Calculated properties

At the DFT-HSE06 level, ordered NbAs0.75P0.25 (#1) (P1 site ordering, fraction of unlike pairs = 50%) shows a theoretical VBM–CBM gap of 0.0 eV. According to r2SCAN+rVV10, HfTa2NbC4 (#8) (-0.75% biaxial strain parallel to (001)) has a theoretical VBM–CBM gap of 0.0 eV. According to PBE+D3(BJ), Cd3S2Se (#156) has a theoretical VBM–CBM gap of 1.0 eV. According to GW (G₀W₀@PBE), Cu2O (#224) (+4.5% axial strain along [110] at fixed cross-section) has a theoretical VBM–CBM gap of 1.2 eV. In the lab, unstrained Cu2O (Pn-3m) shows a band gap of 2.2 eV (0 K). According to GW (G₀W₀@PBEsol), BiSbSTe2 (#160) has a theoretical VBM–CBM gap of 0.7 eV. According to DFT-HSE06, CuAlS2 (I-42d) (on the lattice of CuAlSe2) has a theoretical VBM–CBM gap of 2.4 eV. Experiment gives unstrained CuAlS2 (chalcopyrite, I-42d) a band gap of 3.5 eV (direct). At the PBEsol+D3 level, LiCaAlP2 (#47) (-1.5% biaxial strain parallel to (001)) shows a theoretical VBM–CBM gap of 0.0 eV. According to DFT-HSE06, ordered CdTe0.25Se0.75 (#215) has a theoretical VBM–CBM gap of 1.5 eV. At the DFT-r2SCAN level, Pb3Nb2SnO9 (Cm) shows a theoretical VBM–CBM gap of 1.6 eV. According to DFT-HSE06, ScGe2SbTe5 (#156) (-3% biaxial strain parallel to (0001)) has a theoretical VBM–CBM gap of 0.5 eV. According to HSE06@PBE, LaYO3 (#156) (-1.5% biaxial strain parallel to (10-10), zero out-of-plane strain) has a theoretical VBM–CBM gap of 5.9 eV. According to DFT-PBE, Lu2TaNbO8 (#21) (pressure: 3 GPa) has a theoretical VBM–CBM gap of 2.3 eV. At the DFT-PBE level, CdSn2Se2Te (Imm2) shows a theoretical VBM–CBM gap of 0.0 eV. At the GW (G₀W₀@LDA) level, InAlSb2 (P3m1) shows a theoretical VBM–CBM gap of 0.9 eV. According to DFT-PBE, K2MgCrF6 (#139) (pressure: 5 GPa) has a theoretical VBM–CBM gap of 0.9 eV. At the BLYP level, Ba2ZnTeO6 (#225) (+2% biaxial strain parallel to (001), zero out-of-plane strain) shows a theoretical VBM–CBM gap of 0.4 eV. In the lab, unstrained Ba2ZnTeO6 (12-layer polytype, R-3m) shows a band gap of 3.52 eV (powder, UV-visible absorption). At the GLLB-SC level, Ga3PAsSb (#44) shows a theoretical VBM–CBM gap of 0.7 eV. According to HSE03, Ba2HfRuO6 (#123) (+0.8% biaxial strain parallel to (001)) (remark: not the ground state) has a theoretical VBM–CBM gap of 0.0 eV. According to DFT-PBE, NbTiRu2O8 (#10) has a theoretical VBM–CBM gap of 0.0 eV. At the HSE06@PBE level, BaSnS2 (P21/c) shows a theoretical VBM–CBM gap of 2.3 eV. In the lab, BaSnS2 (P21/c) shows a band gap of 2.4 eV (monoclinic). According to LAK, W2Al2BC (#38) has a theoretical VBM–CBM gap of 0.0 eV. At the optB88-vdW level, HfRuN2 (#187) shows a theoretical VBM–CBM gap of 0.0 eV. According to DFT-PBE, Ag2ClBr (R-3m) (+3% biaxial strain in the (0001) plane, other dimensions held) has a theoretical VBM–CBM gap of 0.8 eV. At the DFT (LDA) level, PaOBr3 (C2/m) shows a theoretical VBM–CBM gap of 1.8 eV. At the DFT-HSE06 level, ordered In0.5Al0.5N (#166) shows a theoretical VBM–CBM gap of 3.1 eV. Experimentally, In0.5Al0.5N (alloy, wurtzite, P63mc) has an optical gap of 2.56 eV (film, sputtered on sapphire, degenerate n-type 10^20-10^21 cm-3, Burstein-Moss shifted). At the GW (G₀W₀@PBE) level, layered hexagonal AlN shows a theoretical VBM–CBM gap of 4.8 eV. In the lab, AlN (phase not stated) shows a band gap of 6.2 eV (extrapolated to 0 K, Varshni fit). According to DFT-r2SCAN, LaScO3 (#12) (-1.5% biaxial strain parallel to (100), zero out-of-plane strain) has a theoretical VBM–CBM gap of 3.5 eV. Measurements on unstrained LaScO3 (Pnma) find a band gap of 6.0 eV (onset of optical conductivity). According to DFT-PBE, Mg3ZnSeTe3 (#160) has a theoretical VBM–CBM gap of 1.7 eV. At the GLLB-SC level, ZrSiC2 (P63mc) (+3% biaxial strain in the (0001) plane, other dimensions held) shows a theoretical VBM–CBM gap of 2.0 eV. At the PBE0@PBE level, K4SnS4 (#215) shows a theoretical VBM–CBM gap of 3.7 eV. At the DFT-PBE level, layered LiCoO2 (#166) shows a theoretical VBM–CBM gap of 1.1 eV. At the DFT (LDA) level, PtAl (#156) shows a theoretical VBM–CBM gap of 0.0 eV. In experiments on PtAl (cubic chiral B20 (FeSi type), P213), the band gap is 0 eV (metallic, no gap).